Calculated properties

crystal, symmetry, system, lab value, functional, cell volume per atom [Å^3/atom]
C54 TiGe2, Fddd, -0.5% equibiaxial strain in (001), unstrained TiGe2 (Fddd): volume = 15.97 Å³/atom (diffraction), PBEsol, 15.4
Be4Se3O, P-43m, -, -, GFN1-xTB (tight binding), 14.8